Calculated properties

| crystal | symmetry | case | functional | remark | result | measured |
|---|---|---|---|---|---|---|
| Pt3Cd3Ga2 | Pmm2, no. 25 | - | DFT-PBEsol | - | lattice constant a 4.315 Å; lattice constant b 5.783 Å; lattice constant c 5.356 Å; density 13.19 g/cm³; mean distance to the nearest neighbour 2.731 Å; shortest distance from Cd to its first shell of neighbours 2.726 Å | - |
| Ge3Si3N8 | Pm | +1.5% uniaxial strain along [100] | DFT-PBE | - | volume 11.7 Å³/atom | - |
| TaW2MoS8 | P3m1 | +3% uniaxial strain along [1-100], other dimensions held | DFT (LDA) | - | density of states within about 0.4 eV of the Fermi level 0.168 states/eV per atom | - |
| Mg3ZnO4 | R-3m | +0.5% uniaxial strain along [0001] | DFT-PBEsol | - | volume 9.6 Å³/atom | - |
| CoNi3 | P4/mmm, no. 123 | - | WC | doubtful: it includes the strain energy of another functional's geometry | energy of formation 0.11 eV/atom | - |
| AlGaO3 | R3c, no. 161 | -1% biaxial strain in the (11-20) plane | PBE+D3(BJ) | - | computed band gap 4.07 eV | AlGaO3 (alloy, R-3c): band gap 6.45 eV (film, XPS energy-loss onset) |
| LaYH2O4 | Pm, no. 6 | - | DFT (r2SCAN) | - | computed band gap 4.49 eV | - |
| In6TeSe2S3 | Cm, no. 8 | -3.6% uniaxial strain along [100] | PBE+D3(BJ) | - | lattice constant a 6.695 Å; lattice constant b 12.17 Å; lattice constant c 8.685 Å; density 5.223 g/cm³; mean distance to the nearest neighbour 2.599 Å; shortest distance from S to its first shell of neighbours 2.541 Å | - |
| NbW2MoSe8 | Imm2 | +2.25% biaxial strain in the (010) plane, other dimensions held | GFN1-xTB (tight binding) | - | density of states within about 0.4 eV of the Fermi level 0.322 states/eV per atom; energy relative to the unstrained cell 10.04 meV/atom; mean in-plane stress, positive in tension 3.562 GPa | - |
| Hf2TaC3 | P-3m1, no. 164 | - | PET-OMAD-S (machine-learned potential) | - | shear modulus (Hill average) 173.5 GPa; Young's modulus (Hill average) 424.3 GPa; elastic constant C11 476.1 GPa; elastic constant C12 128.6 GPa; elastic constant C13 162.0 GPa; elastic constant C33 439.2 GPa | - |
| H2CdGeO4 | Pm, no. 6 | - | DFT (LDA) | - | computed band gap 1.46 eV | - |
| zinc-blende ZnS | F-43m, no. 216 | -1% biaxial strain in the (001) plane | Stillinger-Weber (force field) | - | volume 19.6 Å³/atom | unstrained ZnS (F-43m): volume 19.09 Å³/atom (diffraction) |